First-principles data

1. Ni5LiP (P4/mmm), +3% uniaxial strain along [110]: r2SCAN+rVV10 density of states N(E) averaged over approximately E_F ± 0.2 eV 0.842 states/eV per atom, spin polarization near E_F -57.97 %, highest spin moment of any atom 0.501 μB, E_strained − E_unstrained 5.506 meV/atom, stress along the uniaxial loading direction (positive for tension) 5.135 GPa
2. Cu5Al4 (I4/mmm), -3% uniaxial strain along [100]: r2SCAN density of states N(E) averaged over approximately E_F ± 0.2 eV 0.282 states/eV per atom, E_strained − E_unstrained 5.308 meV/atom, stress along the uniaxial loading direction (positive for tension) -5.062 GPa
3. Cu3Au-type Mn3Ge: r2SCAN density of states N(E) averaged over approximately E_F ± 0.2 eV 0.620 states/eV per atom, ⟨v_F⟩ 2.933 10⁵ m/s, spin polarization near E_F -41.65 %, highest spin moment of any atom 3.195 μB; vs experiment: ordered moment 0.87 μB (powder, for Mn, saturation magnetisation per Mn)
4. V2Co3 (Cmcm): HSE03 density of states N(E) averaged over approximately E_F ± 0.2 eV 0.576 states/eV per atom
5. AgSn (R-3m): PBEsol density of states N(E) averaged over approximately E_F ± 0.2 eV 0.326 states/eV per atom, ⟨v_F⟩ 12.77 10⁵ m/s, energy relative to the CsCl-type phase -54.27 meV/atom
6. TiPt7 (I4/mmm), +1% biaxial strain in the (001) plane: vdW-DF2 density of states N(E) averaged over approximately E_F ± 0.2 eV 0.927 states/eV per atom
7. Ti3Pt (Pm-3m): PBEsol+SOC density of states N(E) averaged over approximately E_F ± 0.2 eV 1.477 states/eV per atom
8. PdPt2Si4 (R-3m): LAK density of states N(E) averaged over approximately E_F ± 0.2 eV 0.294 states/eV per atom